First-principles data

Crystal & Symmetry & Method & Atomic volume [Å^3/atom] & experimental value \\
\hline
intermetallic Y₂PtGa & Amm2 & PBEsol & 22 & - \\
MgTlInSnS₄ & I222 & PET-OMAD-S (machine-learned potential) & 24 & - \\
PbCd₄Se₅ (lead cadmium selenide) & I4̄ & HSE06 & 31 & - \\
GaAlInBP4 & Pm & HSE06 & 19 & - \\
ordered PtCd₀.₅Zn₀.₅ & Pmmm & HSE06 & 16 & PtCd0.5Zn0.5 (P4/mmm): volume 15.22 Å³/atom (diffraction) \\
Sr₂AlNbO₆ (strontium aluminum niobium oxide) & Fm3̄m & r²SCAN+D3(BJ)+SOC & 12 & - \\
CuLaO₂ (copper lanthanum oxide) & R3̄m & r²SCAN+D3(BJ) & 13 & - \\
intermetallic Pt₂CuZn & Pmm2 & rMS-RPBEl & 14 & - \\